1. Cu2ZnSnS2Se2 [P1]: PBEsol volume 21.0 Å³/atom
2. TlTaO4 [P2/c]: r²SCAN+rVV10 theoretical band gap 2.65 eV
3. zinc-blende beryllium telluride: M08-SO theoretical band gap 4.29 eV; vs lab value: band gap 2.8 eV (zinc blende, 300 K, indirect, optical reflection)
4. In5GaSb5As [P3m1]: vdW-DF2 formation energy -0.14 eV/atom
5. C7H5Br2NO2 [P-1], at 2 GPa: r²SCAN+D3(BJ) (remark: doubtful) mean electron effective mass 4.84 m_e
6. C10H2CuF12O4 [P-1], at 4 GPa: optPBE-vdW volume 9.9 Å³/atom; vs lab value: C10H2CuF12O4 (P-1) at ambient pressure: volume 12.02 Å³/atom (100 K, diffraction)
7. C6H4Br2O2Se [Pc], at 1 GPa: r²SCAN+D3(BJ) (remark: doubtful) mean electron effective mass 1.04 m_e
8. sulfur (S) [P3_221]: rev-vdW-DF2 (remark: doubtful: it relaxed to a cell whose proportions differ from the given one's by over 8%) theoretical band gap 1.77 eV; vs lab value: S (Fddd): band gap 2.5 eV
9. Pt2NiCu2Al5 [Cm]: vdW-DF2 density of states within about 0.2 eV of the Fermi level 0.279 states/eV per atom
10. Sr2NiAuAl4 [Amm2], -2% biaxial strain in the (001) plane: r2SCAN volume 21.5 Å³/atom
11. SrIr2P2 [I4/mmm], -1.5% uniaxial strain along [110]: r2SCAN theoretical band gap 0.00 eV
12. Mg6MnAs2 [P3]: PBEsol volume 20.0 Å³/atom
13. ordered Pb2ZnSe1.5Te1.5 [C2/m], at 3 GPa: HSE06 theoretical band gap 0.30 eV
14. TiMo2S8 [P-3m1]: r²SCAN+D3(BJ) volume 23.5 Å³/atom
15. Ca4O2TeSe [Amm2]: PBEsol onset of strong absorption (10 per μm) 3.173 eV, reflectance at 589 nm 20.03 %, refractive index at 589 nm 2.617, extinction coefficient at 589 nm 0.083, refractive index at 193 nm 1.551, extinction coefficient at 193 nm 1.951
16. chromium disulfide (CrS2) [Fmm2]: r²SCAN-L (remark: doubtful: it includes the strain energy of another functional's geometry) formation energy -0.71 eV/atom
17. ordered CaBiO2I0.25Br0.75 [Cm], -1% biaxial strain in the (010) plane: PBEsol theoretical band gap 3.00 eV
18. C20H10N2 [P-1], at 1.5 GPa: HSE06+D3(BJ) (remark: doubtful: the cell isn't fully relaxed) mean electron effective mass 2.49 m_e
19. MnPdPtO6 [P312]: revPBE0 largest spin moment on one atom 3.081 μB
20. LaWO4 [C2/c], +1% biaxial strain in the (010) plane: r2SCAN density of states within about 0.4 eV of the Fermi level 0.435 states/eV per atom, energy relative to the unstrained cell 1.998 meV/atom, mean in-plane stress, positive in tension 2.243 GPa
21. Sr3Al3Ge2TaO14 [P321]: SCAN (remark: doubtful) hole mass (harmonic mean over directions) 2.993 m_e
22. CrZn [P4/nmm], spins up-up-down-down: rMS-RPBEl theoretical band gap 0.00 eV
23. Ta2RuPt [Cmmm], +1.6% uniaxial strain along [001]: r2SCAN longest distance from Pt to its first shell of neighbours 2.935 Å, mean transverse strain -0.550 %
24. HfS2I2 [P-1]: HSE06+D3 density 5.278 g/cm³, mean distance to the nearest neighbour 2.497 Å, lattice constant a 7.114 Å, lattice constant b 7.128 Å, lattice constant c 7.998 Å, mean distance from the S site to its first shell of neighbours 2.047 Å